1. BaIrRhO6 in P312, No. 149, point defect Li_i×, calculated in a cell of 27 atoms: PBEsol (remark: doubtful: the average over energy may be far from the value at the Fermi level itself, and can even change the other way) density of states within about 0.4 eV of the Fermi level 0.709 states/eV per atom
2. ScTaFe4 in F-43m, No. 216: PBEsol density of states within about 0.4 eV of the Fermi level 0.984 states/eV per atom, spin polarisation near the Fermi level -8.77 %, largest spin moment on one atom 1.694 μB; vs measured: ScTaFe4 (alloy, P63/mmc): ordered moment = 0.38 μB (for Fe, 1.5 K, neutron powder diffraction)
3. AuSbTe2 in Cmmm, No. 65: r2SCAN+SOC density of states within about 0.4 eV of the Fermi level 0.459 states/eV per atom
4. Zr8C2SO in C2/m, No. 12: HSE06 density of states within about 0.4 eV of the Fermi level 0.534 states/eV per atom
5. ZrAu2Al in Fm-3m, No. 225: PBEsol density of states within about 0.4 eV of the Fermi level 0.359 states/eV per atom
6. MoP in P3m1, Fe substituting for Mo, 1 in 18: r2SCAN+rVV10 density of states within about 0.4 eV of the Fermi level 0.382 states/eV per atom, spin polarisation near the Fermi level -3.57 %, net spin moment of the cell 1.799 μB, largest spin moment on one atom 2.305 μB
7. V12AlSn3 in Fm-3, No. 202: HISS density of states within about 0.4 eV of the Fermi level 0.731 states/eV per atom, energy of mixing from V3Sn and V3Al in the Pm-3n structure 11.29 meV/atom
8. La2Au2Al in P4/mbm: r2SCAN+SOC density of states within about 0.4 eV of the Fermi level 0.660 states/eV per atom